{"formula": "Al1 Ga1 N2", "sg": "Ima2", "xc": "PET-OMAD-S (machine-learned potential)", "total energy with respect to the P-4m2-ordered phase [meV per atom]": 1.807}
{"formula": "Cd1 Cu2 O4 Sn1", "sg": "P312", "case": "under biaxial strain of +2% in the (10-10) plane", "xc": "PBEsol", "average volume per atom [A^3/atom]": 14.1}
{"formula": "ZrTi2PdSi4", "sg": "Pm", "xc": "revPBE", "remark": "doubtful: it includes the strain energy of another functional's geometry", "E_f [eV/atom]": -0.57}
{"formula": "CSi3", "sg": "P-4m2", "xc": "PBE", "average volume per atom [A^3/atom]": 15.1}
{"formula": "Hg2 Te3 Zn1", "sg": "Imm2", "case": "uniaxially strained by -1.5% along [100]", "xc": "PBE", "a-axis length [Å]": 4.517, "length of lattice vector b [Å]": 13.75, "c-axis lattice parameter [Å]": 6.571, "theoretical density [g/cc]": 6.911, "mean nearest-neighbor separation [Å]": 2.744, "minimum first-shell distance around Te [Å]": 2.677}
{"formula": "Bi1 Ga4 Sb3", "sg": "P-4m2", "xc": "revPBE", "remark": "doubtful: it includes the strain energy of another functional's geometry", "E_f [eV/atom]": -0.14}
{"formula": "Mo7 Ti1", "sg": "P2/m", "case": "sheared by +1.8% between the [100] and [010] axes", "xc": "EAM (force field)", "energy difference ΔE with respect to the unstrained lattice [meV per atom]": 1.769, "σ_shear [GPa]": 1.987}
{"formula": "baddeleyite (ZrO2)", "case": "under biaxial strain of +1.5% in the (001) plane", "xc": "PBE", "a-axis length [Å]": 5.269, "length of lattice vector b [Å]": 5.324, "c-axis lattice parameter [Å]": 5.320, "theoretical density [g/cc]": 5.575, "mean nearest-neighbor separation [Å]": 2.119, "minimum first-shell distance around Zr [Å]": 2.086, "expt.": "ZrO2 (P21/c): a = 5.147, b = 5.204, c = 5.313 Å (X-ray powder diffraction, on the paper's own axes); unstrained ZrO2 (baddeleyite, P21/c): density 5.89 g/cm³"}
{"formula": "SrYCo4C4", "sg": "F222", "case": "-2% biaxial strain in the (001) plane", "xc": "PBEsol", "largest C–ligand distance in the first coordination shell [Å]": 1.959, "strain component in the direction normal to (001) [%]": 2.164}
{"formula": "Ge1 Si2", "sg": "P-3m1", "xc": "TPSS", "average volume per atom [A^3/atom]": 21.3}
{"formula": "Cu1 Mg1 O2", "sg": "Pmn2_1", "xc": "PBE", "remark": "doubtful", "average volume per atom [A^3/atom]": 12.2}
{"formula": "Br1 Cl1 Li2", "sg": "P3m1", "case": "under biaxial strain of -1% in the (0001) plane", "xc": "revPBE+D3(BJ)", "energy difference ΔE with respect to the unstrained lattice [meV per atom]": 0.562, "mean in-plane stress (negative in compression) [GPa]": -0.380}